Calculations on orthorhombic Co2Pt3 [No. 65] with DFT-r2SCAN yield a volume per atom of 14 Å³ per atom.
Calculations on monoclinic LiLu2NbO6 [No. 14] with DFT-PBEsol (remark: without LO-TO splitting) yield an ω_max(Γ) of 722 cm-1.
With HSE06+D3(BJ), we obtain for C4H6N2O4 [P-1] (at 1 GPa) a calculated smallest direct gap of 4.763 eV and a reciprocal of the direction-averaged inverse hole effective mass of 4.037 m_0.
With DFT-PBEsol, we obtain for HfTiPt9In [I4/mmm] an electronic DOS in a window of about ±0.4 eV centered on the Fermi energy of 0.403 states/eV per atom.
Calculations on NaPb2F5 [I4/mmm] with rev-vdW-DF2 (remark: without LO-TO splitting) yield an ω_max(Γ) of 407 cm-1.
Calculations on Co2B [I4/mcm] (+1.2% biaxial strain in the (001) plane) with DFT-r2SCAN yield an electronic DOS in a window of about ±0.2 eV centered on the Fermi energy of 0.550 states/eV per atom, a spin polarization P close to the Fermi level of -61.00 % and a largest local magnetic moment (spin contribution) of 1.458 μB. As measured, unstrained Co2B (tetragonal CuAl2-type, I4/mcm) has an ordered moment of 0.8 μB (for Co).
Calculations on hexagonal Co12Mo2TaW [No. 187] with DFT-r2SCAN yield an electronic DOS in a window of about ±0.4 eV centered on the Fermi energy of 0.646 states/eV per atom, a spin polarization P close to the Fermi level of -5.48 % and a largest local magnetic moment (spin contribution) of 0.685 μB.
Calculations on Ba3Sr2ZnO6 [C2] with DFT-HSE06 yield a calculated E_gap of 4.1 eV.
With DFT-r2SCAN, we obtain for orthorhombic PbSn2Te4Zn [No. 25] (under 1 GPa pressure) a volume per atom of 31 Å³ per atom.
Calculations on BaIrPtO6 [P312] with DFT-PBEsol (remark: doubtful) yield a volume per atom of 15 Å³ per atom.
Calculations on Cd3SeTe2 [P-3m1] with WC yield an electronic DOS in a window of about ±0.2 eV centered on the Fermi energy of 0.413 states/eV per atom.
Calculations on W3MoO12 [Cm] with DFT-HSE06 yield a calculated smallest direct gap of 2.243 eV.